Computed values

| crystal | symmetry | functional | remark | mean atomic volume [Å³/atom] | measured |
|---|---|---|---|---|---|
| Hf4Ta4GaSi3 (hafnium tantalum gallium silicide) | P2, #3 | HSE06 | - | 17 | - |
| intermetallic BaMg2AgZn | I4mm, #107 | PBEsol | - | 25 | - |
| Sc4SnGeO4 | Cmmm, #65 | PBEsol | - | 16 | - |
| Ag2GeTe3 | Cmc21, #36 | PBEsol | - | 30 | - |
| Rb6BiAsS8 | P-43m, #215 | PBEsol | - | 31 | - |
| La2NiCuGe2 (lanthanum nickel copper germanide) | P-6m2, #187 | r2SCAN | - | 22 | - |
| AgBO2 | C2/c | PBEsol | - | 12 | - |
| intermetallic NiPt | P3m1, #156 | r2SCAN | - | 13 | - |
| LuScAg4O8 (lutetium scandium silver oxide) | I-4, #82 | PBEsol | - | 12 | - |
| Fe6Ga4Si5Ge3 | Amm2, #38 | r2SCAN | - | 13 | - |
| CaLaPt4In2 | P-6m2 | r2SCAN | - | 21 | - |
| NaCdSbS3 | C2/c, #15 | SevenNet-l3i5 (machine-learned potential) | - | 24 | - |
| VB | Pnma | r2SCAN+SOC | - | 9 | VB (Cmcm): volume = 9.16 Å³/atom (295 K, diffraction) |
| HgGa4P4Se | R3m, #160 | r2SCAN | - | 22 | - |
| Rb2VCl3F | Immm, #71 | PBEsol | not the ground state | 24 | - |
| KRb3Al4As4O2 | P1, #1 | SevenNet-0+D3(BJ) (machine-learned potential) | - | 24 | - |
| CaH4O2Cl2 | C2/m, #12 | WC | - | 16 | CaH4O2Cl2 (Pbcn): volume = 14.76 Å³/atom (diffraction) |
| Cd2Hg3Se2Te3 | Cm, #8 | Stillinger-Weber (force field) | - | 31 | - |
| TiWCr2N2 (titanium tungsten chromium nitride) | P4mm, #99 | r2SCAN | - | 10 | - |
| SnGeSe3 | P-31m | r2SCAN+rVV10 | - | 26 | - |
| Mg4BiSbP2O12 | Amm2 | r2SCAN | - | 12 | - |
| intermetallic Mg2ZrFeRh4 | P4/mmm, #123 | SevenNet-l3i5 (machine-learned potential) | - | 16 | - |
| Ba2CaTi3F18 (barium calcium titanium fluoride) | Immm, #71 | PBEsol | - | 20 | - |
| SrLiTeF | P4/nmm, #129 | PET-MAD-S 1.6 (machine-learned potential) | - | 22 | - |
| lanthanum yttriate (LaYO3) | R-3, #148 | PBEsol | - | 16 | - |
| intermetallic Hf2Zn | I4/mmm, #139 | PBEsol | - | 19 | - |
| BeCdSi2P4 | I-4, #82 | PBEsol+D3 | - | 18 | - |
| Ga2Al3As3Sb2 | Imm2, #44 | PET-OMat-S (machine-learned potential) | - | 26 | - |
| Sc4SbS4 | C2/m, #12 | PET-OMat-S (machine-learned potential) | - | 22 | - |
| intermetallic Li4SrBi2 | R-3m, #166 | r2SCAN | - | 25 | - |
| intermetallic CaCuSn | P-62m, #189 | PBEsol | - | 21 | - |
| intermetallic RhPdZnGa | F-43m, #216 | PBEsol | - | 14 | - |